Calculations on tetragonal ordered Mg0.5Hg0.5S in P-4m2 (pressurized to 4 GPa) with DFT (PBEsol) yield a volume per atom of 22.5 Å³ per atom.

Calculations on orthorhombic MgPtO3 in Cmcm with DFT (r2SCAN) yield a volume per atom of 10.1 Å³ per atom.

With DFT (PBEsol), we obtain for rhombohedral TaNbV2C3 in R3m a volume per atom of 10.9 Å³ per atom.

Calculations on SrSe3 in Pc with MS-PBEl yield a volume per atom of 30.4 Å³ per atom.

Calculations on orthorhombic Ca3YLu2Rh6 in Cmmm with DFT (PBEsol) yield a volume per atom of 18.8 Å³ per atom.

With r2SCAN+SOC, we obtain for monoclinic InAl2NP2 in Cm a volume per atom of 18.0 Å³ per atom.

With DFT (r2SCAN), we obtain for tetragonal ordered GaAs0.25Sb0.75 in I-42m a volume per atom of 27.1 Å³ per atom.

With DFT (PBEsol), we obtain for VAg in P4/nmm (at 16 GPa) a volume per atom of 13.8 Å³ per atom.

Calculations on orthorhombic MgHg2Te3 in Imm2 (pressurized to 2 GPa) with hybrid DFT (HSE06) yield a volume per atom of 33.2 Å³ per atom.

Calculations on triclinic H3BOF4 in P-1 (pressurized to 6 GPa) with r2SCAN+D3(BJ) yield a volume per atom of 7.4 Å³ per atom. In the lab, H3BOF4 (P-1) at ambient pressure shows a volume of 9.84 Å³/atom (diffraction).

Calculations on alpha-PbO2-type stannic oxide in Pbcn with DFT (PBEsol) yield a volume per atom of 11.9 Å³ per atom. As measured, SnO2 (P42/mnm) has a volume of 11.91 Å³/atom (diffraction).

Calculations on tetragonal ordered Hg0.5Zn0.5SnBi2 in I-4 with hybrid DFT (HSE06) yield a volume per atom of 36.5 Å³ per atom.

With DFT (PBEsol), we obtain for orthorhombic RhSbO4 in Cmmm a volume per atom of 11.1 Å³ per atom.

Calculations on monoclinic KSeO2H in P21/m with DFT (r2SCAN) yield a volume per atom of 17.2 Å³ per atom.

With DFT (LDA), we obtain for rhombohedral AgKH2 in R3m a volume per atom of 12.8 Å³ per atom.

Calculations on monoclinic CsRbAuF6 in Cm (+2% biaxial strain parallel to (010)) with hybrid DFT (HSE06) yield a volume per atom of 19.7 Å³ per atom.

With mBEEF, we obtain for cubic AgPtSb in F-43m a volume per atom of 20.4 Å³ per atom.

Calculations on rhombohedral ordered GaP0.2As0.6Sb0.2 in R3m ([11-20] axis strained uniaxially by +2.25%) with AM05 yield a volume per atom of 24.1 Å³ per atom.

With hybrid DFT (HSE06), we obtain for tetragonal HfNi2Si2 in I4/mmm a volume per atom of 13.4 Å³ per atom.

With DFT (PBEsol), we obtain for rhombohedral ordered MoS1.75Te0.25 in R3m a volume per atom of 18.5 Å³ per atom.

Calculations on hexagonal AuB3 in P-6m2 with DFT (PBEsol) yield a volume per atom of 9.3 Å³ per atom.

Calculations on wurtzite-derived beryllium silicon nitride (pressurized to 2.5 GPa) with PET-OMat-S (machine-learned potential) yield a volume per atom of 8.4 Å³ per atom. As measured, BeSiN2 (Pna21) at ambient pressure has a volume of 8.36 Å³/atom (diffraction).

Calculations on Sn3HgSeTe3 in Amm2 with DFT (PBEsol) yield a volume per atom of 29.5 Å³ per atom.

With SevenNet-0 (machine-learned potential), we obtain for trigonal ordered Sr0.5Ca0.5AuGa in P-3m1 ([1-100] axis strained uniaxially by +1.5%) a volume per atom of 24.0 Å³ per atom.

With DFT (PBEsol), we obtain for trigonal Ti3C2N in P-3m1 ([1-100] axis strained uniaxially by +0.8%) a volume per atom of 9.7 Å³ per atom.

Calculations on tetragonal BeZn4Se5 in I-4 with DFT (PBEsol) yield a volume per atom of 21.1 Å³ per atom.

Calculations on hexagonal Mn3Ge in P63/mmc ([0001] axis strained uniaxially by -0.75%) with DFT (PBEsol) yield a volume per atom of 11.4 Å³ per atom.

Calculations on rhombohedral SrPdBr6 in R-3m with rev-vdW-DF2 yield a volume per atom of 32.3 Å³ per atom.

With SCAN+rVV10, we obtain for monoclinic ordered Mg2Ta0.5Nb0.5N3 in Cm (pressurized to 5 GPa) a volume per atom of 11.7 Å³ per atom.

Calculations on orthorhombic V5Ru in Cmmm (-0.75% biaxial strain parallel to (100)) with HISS+SOC yield a volume per atom of 12.8 Å³ per atom.

Calculations on monoclinic ordered Sn0.5Ge0.5Se2 in C2 ([100] axis strained uniaxially by -2%) with hybrid DFT (HSE06) yield a volume per atom of 30.7 Å³ per atom.

With SevenNet-l3i5+D3(BJ) (machine-learned potential), we obtain for Ca4MgTe4S in Immm a volume per atom of 28.3 Å³ per atom.